First-principles data

According to DFT (LDA), BiP4Sb3Te4 in P1 (remark: without LO-TO splitting) has a top zone-centre optical mode of 384 cm-1.

At the DD-r2SCANH level, Cs2O6OsSr in Fm-3m (constrained to the Rb2SrOsO6 lattice) shows a calculated minimum vertical band gap of 3.021 eV.

According to DFT (r2SCAN), GePb2C2Sn in I-4m2 (remark: doubtful: the cell is unstable against strain in DFT) has a second-order elastic constant C11 of 119.0 GPa, a second-order elastic constant C12 of 30.26 GPa, a second-order elastic constant C13 of 62.02 GPa, a second-order elastic constant C33 of 62.97 GPa and a second-order elastic constant C44 of -66.86 GPa.

At the DFT (r2SCAN) level, zinc-blende ZnSe in F-43m (-3% uniaxial strain along [111]) shows a V/N of 22.4 Å^3/atom. When unstrained ZnSe (F-43m) is measured, the volume is 22.76 Å³/atom (diffraction).